Calculated properties

Compound	Symmetry	Theory	V/N [Å³ per atom]	observed
V3GaO9	C2/c	r2SCAN+U	15.0	-
luzonite Cu3AsS4	-	HSE06	18.5	Cu3AsS4 (Pmn21): volume = 18.37 Å³/atom (diffraction)